First-principles data

Crystal, Symmetry, System, Functional, Cell volume per atom [Å³ per atom], measured
gamma titanium monoaluminide, -, +2% uniaxial deformation along [100], MACE-MPA-0 (machine-learned potential), 16.3, -
Cu2 F12 Sr2 V1, "P-1, triclinic", -, PBE+U, 15.0, -
B1 K1 Li2 N2, "I4/mmm, tetragonal", -, PET-MAD-S 1.6 (machine-learned potential), 11.6, -
Ba2CaReS6, I4/m, -1% uniaxial strain along [001], PET-OMAD-S (machine-learned potential), 23.8, -
Hf1 Si4 Ti1, "F222, orthorhombic", -, DFT-PBE, 15.2, -
RuNiAl2, P4/mmm, -1.6% biaxial strain in the (001) plane, LAK, 12.7, -
Al1 In1 O3, "P63/mmc, hexagonal", -, DFT-PBE, 11.2, -
Ge2 In1 Te5 Y1, "P3m1, trigonal", -1% biaxial strain parallel to (0001), rev-vdW-DF2, 29.7, -
barium ferroniobate (Ba2FeNbO6), "P4/mmm, tetragonal", +1.6% biaxial strain parallel to (110), DFT-PBEsol, 13.4, -
Al2 As1 P1, "P-4m2, tetragonal", -, DFT (r2SCAN), 21.7, -
lanarkite-type lead oxymolybdate, -, -, DFT (r2SCAN), 17.5, volume 16.98 Å³/atom (diffraction)
eskolaite (chromium sesquioxide), -, -2.25% uniaxial deformation along [0001], rigid-ion Morse (force field), 9.7, unstrained Cr2O3 (R-3c): volume 9.64 Å³/atom (diffraction)
Hf1 Nb1 O4, "P-4m2, tetragonal", -, BLYP, 11.6, -
BaTiO3, Amm2, +2% biaxial strain in the (100) plane, DFT-PBEsol, 13.2, unstrained BaTiO3 (Amm2): volume 12.87 Å³/atom (diffraction)
monoclinic AlNbO4, C2/m, +1% uniaxial strain along [001], DFT-PBEsol, 11.8, -
CsCl-type LaAg, -, -, SCAN, 27.3, volume 26.58 Å³/atom (diffraction)
c-zirconium(IV) oxide, -, at 10 GPa, SevenNet-0 (machine-learned potential), 10.9, ZrO2 (Fm-3m) at ambient pressure: volume 11.34 Å³/atom (diffraction)
AlB3N2P2, Pmm2, -, PBE+D3(BJ), 12.7, -
spinel trizirconium tetranitride, -, -, SCAN, 13.6, Zr3N4 (I-43d): volume 10.94 Å³/atom (diffraction)
Co4 Hf4 Si7, "I4/mmm, tetragonal", +2% biaxial strain parallel to (001), DFT-PBE, 14.3, -
Nb1 S1 Se1, "P-6m2, hexagonal", +0.5% uniaxial deformation along [1-100], PBE+D3(BJ), 19.9, -
Bi1 Ga1 O4, "P3121, trigonal", -, PBE+D3(BJ), 15.7, -
ditantalum pentoxide (Ta2O5), "Pmm2, orthorhombic", +0.8% uniaxial deformation along [010], PET-OMat-S+D3(BJ) (machine-learned potential), 12.7, unstrained Ta2O5 (Pmmm): volume 12.73 Å³/atom (diffraction)
Hf1 N2 Zr1, "R-3m, rhombohedral", -, PET-OMAD-S (machine-learned potential), 11.6, -